| Crystal | Space group | System | expt. | Functional | Static dielectric constant ε$_{0}$ |
|---|---|---|---|---|---|
| ordered Mg$_{0.5}$Zn$_{0.5}$O | Pmc2$_{1}$ | - | - | DFT (PBE) | 8 |
| SnGeSi$_{2}$O$_{8}$ | Immm | 6 GPa | - | DFT (PBEsol) | 13 |
| AlGa$_{2}$N$_{3}$ | Imm2 | ε$_{biax}$ = +0.5% in the (001) plane | - | DFT (PBEsol) | 10 |
| LuYO3 | P3m1 | - | - | DFT (PBE) | 21 |
| ThTi$_{2}$O$_{6}$ | C2/c | -0.5% uniaxial deformation along [010] | - | DFT (r2SCAN) | 34 |
| cubic BP | - | - | static permittivity = 11 | DFT (PBEsol) | 9 |
| 2H-SnS2 | P-3m1 | - | static permittivity = 6.2 (along c) | PBE+D3(BJ) | 15 |
| ordered Ge$_{1.5}$Si$_{1.5}$N$_{4}$ | Imm2 | ε$_{biax}$ = +3% in the (001) plane | - | DFT-LDA | 15 |